Calculated properties

[r²SCAN+U] Mn2Mo3O8 in R3m: density = 5.63 g/cm³; vs experiment: Mn2Mo3O8 (P63mc): density 5.85 g/cm³ (X-ray lattice constants)
[HSEsol] CsHgScTe3 in Cmcm, No. 63: volume = 34.4 Å³ per atom
[PBE] galaxite (MnAl2O4): calculated band gap = 2.30 eV
[r2SCAN] TaVW2 in Immm: volume = 15.7 Å³ per atom
[r2SCAN] Si2O3Br2 in I213: volume = 22.7 Å³ per atom
[PBE] Ca2PdPb in Fm-3m, No. 225: volume = 26.1 Å³ per atom
[PBE] rhombohedral KAsF6 in R-3, No. 148, compare: mixture: volume in PBE = 15.73 Å³ per atom, formation energy in PBE = -2.417 eV per atom; vs experiment: volume 14.17 Å³/atom (291 K, diffraction)
[r²SCAN+rVV10] tetragonal scheelite BiVO4 in I4_1/a, No. 88: formation energy = -2.17 eV per atom
[r2SCAN] Ba3Sb2 in P-3m1: magnetic moment = 0.00 μB per atom
[HSE06] Os2SbAsTe2 in P-1: calculated least direct gap = 1.82 eV
[r²SCAN+D4] HfONH in I4/m, No. 87: magnetic moment = 0.00 μB per atom
[r²SCAN+U] CuNiF5 in Cc, No. 9: magnetic moment = 0.00 μB per atom